* Fe6RhSi in #123: r²SCAN ρλ product along the least favorable axis 10.9 ×10⁻¹⁶ Ω m², transport spin polarization 70 %
* orthorhombic barium fluoride: HSE theoretical lowest direct bandgap 9.12 eV, theoretical band gap including spin-orbit coupling 9.09 eV; vs experiment: BaF2 (Fm-3m): smallest direct gap = 11.0 eV (far-UV reflectance); BaF2 (cubic fluorite, Fm-3m): band gap = 11.0 eV
* In2S5Te in #1: r2SCAN+rVV10 shifted to the HSE06 gap refractive index n at 40° from [100] (λ = 589 nm) 2.47, principal refractive index at 589 nm (13° from b) 2.82, refractive index at 589 nm at 21° to the c axis 3.09
* Fe3RhTa2 in #194: r²SCAN EFG Vzz (Rh) 1.60 ×10²¹ V/m², asymmetry parameter of the electric field gradient at Rh 0.00